Formula & Symmetry & Case & Theory & Remark & Result & experimental value \\
\hline
Cd3Cr4O6F6 & I-43m & - & r2SCAN & - & total magnetic moment per atom 0.63 μB per atom & - \\
PtCu & P4/mmm & at 3 GPa & WC & - & N(E) within ~0.2 eV of E_F 0.900 states/eV per atom; average v_F 3.975 10⁵ m/s & - \\
RePdAgIn & F-43m, cubic & - & PBEsol & - & min. optical phonon freq. at Γ (imag. as negative) 104.3 cm-1 & - \\
cubic elpasolite Rb2KVF6 & - & -2.4% [111] uniaxial strain & PBE & - & total magnetic moment per atom 0.20 μB per atom & - \\
Mg4As2BrCl & P2/m, monoclinic & - & PBE & - & bulk modulus B 47 GPa & - \\
SnSiC2 & P3m1, trigonal & - & PET-OMat-S (machine-learned potential) & - & G_H 116.2 GPa; aggregate Young's modulus Y (VRH) 279.6 GPa; elastic modulus C11 323.0 GPa; elastic modulus C12 78.26 GPa; elastic modulus C13 56.98 GPa; elastic modulus C33 382.3 GPa & - \\
TiTaSi4 & F222, orthorhombic & -2.4% [100] uniaxial strain & r2SCAN & - & N(E) within ~0.2 eV of E_F 0.267 states/eV per atom & - \\
CsCl-type CsI & Pm-3m, cubic & (110) in-plane biaxial strain of -3.6% & PBE & - & static ε_r 8.3 & unstrained CsI (Pm-3m): static permittivity 6.32 (4.2 K) \\
In2TeO & R-3m & - & PBE & - & ΔE_f -0.40 eV/atom & - \\
In3Al3P4As2 & Cm, monoclinic & (010) in-plane biaxial strain of -0.8% & PBEsol & - & directionally averaged hole effective mass (harmonic mean) 0.306 m0; energy difference ΔE with respect to the unstrained lattice 1.303 meV/atom; average in-plane stress (σ_xx + σ_yy)/2 (tensile > 0) -1.093 GPa & - \\
TaCu & P4/mmm, tetragonal & - & PBE & - & ρ_calc 13.37 g/cm3; average distance from each atom to its closest neighbor 2.770 Å; lattice constant a 2.800 Å; unit-cell parameter c 3.874 Å; mean distance between the tantalum site and the 12 closest atoms 2.780 Å & - \\
TaVO5 & P2/m, monoclinic & 5 GPa & r2SCAN & - & V/N 12.0 Å^3/atom & TaVO5 (Pnma) at ambient pressure: volume 16.19 Å³/atom (diffraction) \\
Si2GeO6 & C222 & +2.4% uniaxial strain along [100] & PBEsol & - & V/N 14.8 Å^3/atom & - \\
Al2SbBr & Cm, monoclinic & - & PBE+D3(BJ) & - & average electron effective mass 0.49 m0 & - \\
CdZnGa4O8 & F-43m & -3.6% biaxial strain in the (110) plane & rSCAN & - & computed E_gap 2.60 eV & - \\
Pt3Cd3Sn2 & Pm, monoclinic & +1% [001] uniaxial strain & PBE & - & V/N 20.8 Å^3/atom & - \\
Cu2O & Pn-3m, cubic & -1.5% [111] uniaxial strain & PET-OMat-S (machine-learned potential) & - & V/N 13.1 Å^3/atom & unstrained Cu2O (Pn-3m): volume 12.97 Å³/atom (diffraction) \\
YNbO4 & P2/c & +2% biaxial strain in the (010) plane & RPBE & - & computed lowest direct bandgap 3.543 eV & unstrained YNbO4 (monoclinic fergusonite, C2/c): band gap 4.56 eV (powder, 300 K, diffuse reflectance) \\
MgHgO2 & P3m1 & - & PET-OMat-S (machine-learned potential) & without LO-TO splitting & maximum zone-center phonon frequency (no LO-TO splitting) 566 cm-1 & - \\
GaP & - & (001) in-plane biaxial strain of +1.2% & GW (G0W0 from PBE) & - & computed E_gap 1.99 eV & GaP (F-43m): band gap 2.24 eV (p-type) \\
Nb2VFe9 & P6_3mc, hexagonal & - & PBE & - & lattice constant a 4.741 Å; unit-cell parameter c 15.46 Å & - \\
HfW3C2N2 & Pmm2 & - & PBE & - & N(E) within ~0.2 eV of E_F 0.448 states/eV per atom & - \\
TiNbC & P3m1, trigonal & (0001) in-plane biaxial strain of -0.5% & PET-OMAD-S (machine-learned potential) & - & V/N 13.2 Å^3/atom & - \\
CaMn2As2 & P-3m1, trigonal & - & SevenNet-0 (machine-learned potential) & - & V/N 19.3 Å^3/atom & - \\
MgCdSe2 & R3m, rhombohedral & (10-10) in-plane biaxial strain of +1% & PBE & - & unit-cell parameter c 21.28 Å; ρ_calc 4.279 g/cm3; average distance from each atom to its closest neighbor 2.628 Å; minimum first-shell distance around Se 2.612 Å; first-shell Se bond distance (max.) 2.691 Å; out-of-plane strain ε_⊥ for the (10-10) orientation -0.986 % & - \\
Ba2ZrTiO6 & Pmm2, orthorhombic & - & PBE & - & ρ_calc 6.009 g/cm3; average distance from each atom to its closest neighbor 2.200 Å; lattice constant a 4.154 Å; b-axis lattice constant 5.823 Å; unit-cell parameter c 5.823 Å; minimum distance from Ti to any other atom 1.986 Å & - \\
rocksalt BaO & - & 1 GPa & revTPSS & - & V/N 21.5 Å^3/atom & - \\
W7Mo & C2/m, monoclinic & -0.8% [010] uniaxial strain & EAM (force field) & - & V/N 15.8 Å^3/atom & - \\
SiO2 & P6_222, hexagonal & ε_biax = +2.4% in the (10-10) plane, all other strains zero & HSE06@PBE & - & computed E_gap 7.27 eV & unstrained SiO2 (amorphous, fused silica): band gap 8.7 eV \\
CoNiCu2 & P3m1, trigonal & - & EAM (force field) & without LO-TO splitting & maximum zone-center phonon frequency (no LO-TO splitting) 291 cm-1 & - \\
In2AlSb3 & Cm, monoclinic & Cm site ordering, fraction of unlike pairs = 44% & PET-OMat-S (machine-learned potential) & - & ΔE_f -0.11 eV/atom & - \\
ScGeSe2I & I-4m2, tetragonal & (001) in-plane biaxial strain of -0.8% & SevenNet-l3i5 (machine-learned potential) & - & V/N 31.1 Å^3/atom & - \\